Sn₆SiO₈ (space group F4̄3m)
functional: MACE-MPA-0 (machine-learned potential)
remark: without LO-TO splitting
top optical phonon: 763 cm-1

AlSiTe3 (space group C2/m)
functional: r2SCAN+rVV10
lattice constant a: 6.855 Å
lattice constant b: 11.88 Å
lattice constant c: 7.529 Å
density: 4.972 g/cm³
mean distance to the nearest neighbour: 2.530 Å
β of the conventional cell: 107.5 °

CdCN2 (space group R-3m)
functional: PET-OMAD-S (machine-learned potential)
volume: 13.1 Å³/atom
observed: volume = 13.10 Å³/atom (diffraction)

V3Ta2WC6 (space group P4mm)
functional: DFT (PBEsol)
lowest optical phonon at the zone centre (negative if imaginary): 79.57 cm⁻¹